First-principles data

At the DFT (PBE) level, the (11-20) surface of ZrMoN2 (P-6m2) (7.3 Å film) shows a mean nearest-neighbour (NN) spacing of 2.057 Å, a slab thickness between the outermost nuclei of 6.056 Å and a closest atom–atom distance of 2.019 Å. According to DFT-LDA, the (11-20) surface plane of ordered In0.5Ga0.5P0.5As0.5 (R3m, No. 160) (6.2 Å film) has an EA of 4.90 eV. At the DFT (PBEsol) level, epsilon-Fe3N shows an a of 4.577 Å and a lattice parameter c of 4.263 Å. Experimentally, it has a = 4.693, c = 4.371 Å (ε). According to DFT (PBEsol), Ca3AsPO8 (R3m, No. 160) has a maximum zone-centre vibrational frequency of the computational cell of 1034 1/cm. According to DFT (PBE), neutral Ta on the Sn site in Ta6SnPb intermetallic (Pm-3, No. 200) (32-atom cell, from the pure elements) (remark: doubtful: it includes the strain energy of another functional's geometry) has a defect formation energy of -0.85 eV. According to DFT (PBEsol), Bi substituting for Te (site 1 of 3) in PtSeTe (Cm) (1 in 9) has a ΔE_sub of 0.14 eV. According to PET-OMat-S+D3(BJ) (machine-learned potential), neutral Si on the C site in ordered Ge0.5Si0.5C (P-4m2, No. 115) (32-atom cell, from the pure elements) has a defect formation energy of 2.90 eV. At the DFT (PBEsol) level, FeNi2ZnAl2 intermetallic (Pm, No. 6) shows a density of electronic states g(E) within roughly 0.4 eV on either side of the Fermi level of 0.628 states/eV per atom, a spin polarisation of the electronic states near the Fermi level of -12.59 % and a maximum atom-resolved spin moment of 0.771 Bohr magnetons. According to DFT (PBEsol), the (10-10) surface of HfNb2CN2 (P-3m1) (8.2 Å film) has a density of electronic states g(E) within roughly 0.2 eV on either side of the Fermi level of 0.399 states/eV per atom. According to DFT (PBE), a neutral Te vacancy defect in Li2GeTeO6 (R3, No. 146) (40-atom cell) has an average nearest-neighbor outward relaxation at the defect site of 0.230 Å and a displacement d_max of the most displaced host atom of 0.428 Å. According to r2SCAN meta-GGA, Ba2YScSe5 (Cmc21) has a ρ of 4.989 g/cc, a mean nearest-neighbour (NN) spacing of 2.834 Å, an a of 4.361 Å, a lattice parameter b of 17.79 Å, a lattice parameter c of 13.79 Å and a mean separation ⟨d⟩ between scandium and its 4 closest neighbors of 2.642 Å. According to DFT (PBE), Cu3Se2 (P-421m) has an average volume per atom of 17.9 Å³ per atom. Experimentally, it has a volume of 17.54 Å³/atom (diffraction). At the HSE06@PBE level, ordered In0.75Ga0.25Te0.25Se0.75 (Cm, No. 8) shows a theoretical energy gap of 0.85 eV. At the r2SCAN+rVV10 level, I at the Te position (site 1 of 2) in ordered SnS0.5Se0.5Te (P3m1, No. 156) (1 in 8) (remark: doubtful: it includes the strain energy of another functional's geometry) shows a ΔE_sub of -0.81 eV. According to DFT (PBEsol), Co3Ag intermetallic (Pmmn, No. 59) has a density of electronic states g(E) within roughly 0.2 eV on either side of the Fermi level of 1.078 states/eV per atom, a spin polarisation of the electronic states near the Fermi level of -73.21 % and a maximum atom-resolved spin moment of 1.817 Bohr magnetons. According to DFT (PBE), a neutral Si self-interstitial in CoNiSi4 (cobalt nickel silicide) (P-1, No. 2) (36-atom cell, from the pure elements) (remark: doubtful: it includes the strain energy of another functional's geometry) has a defect formation energy of 4.20 eV. According to DFT (PBE), ordered Zn0.5Mg0.5Se0.5Te0.5 (P3m1, No. 156) has an a of 4.304 Å and a lattice parameter c of 7.140 Å. According to r2SCAN meta-GGA, a slab model of the (100) surface of LiBeAs (lithium beryllium arsenide) (about 9 Å thick (on the ordered crystal's own axes)) has a theoretical Eg^dir of 1.738 eV. According to r2SCAN+rVV10, the (110) surface plane of cubic double perovskite NbYBa2O6 (6.0 Å film) has an EA of 2.56 eV. According to PBE+D3(BJ), BiSbNb2Cl16 (C2) has a hole effective mass mh* harmonically averaged over directions of 1.926 m_e and an E_mix (ref. BiNbCl8 and SbNbCl8, both P2) of 0.054 meV atom⁻¹. At the DFT (PBE) level, the (110) surface of CoAuSi2 (Pmc21) (9.0 Å film) shows a mean nearest-neighbour (NN) spacing of 2.312 Å, a slab thickness between the outermost nuclei of 8.086 Å and a closest atom–atom distance of 2.195 Å. According to DFT (PBE), ilmenite-type NbNaO3 (remark: doubtful: it includes the strain energy of another functional's geometry) has a heat of formation of -2.58 eV per atom. Measurements on NbNaO3 (rhombic, Pbcm) find a formation enthalpy of -1325 kJ/mol (298 K). At the DFT-LDA level, Ge at the Pb position in Li6PtPb2 intermetallic (P-62m, No. 189) (1 in 6) (remark: doubtful) shows a ΔE_sub of -0.16 eV. According to r2SCAN meta-GGA, the (11-20) surface plane of Li5TlIn intermetallic (R3m, No. 160) (11.4 Å film) (remark: doubtful: it includes the strain energy of another functional's geometry) has a γ_surf of 0.70 J m-2.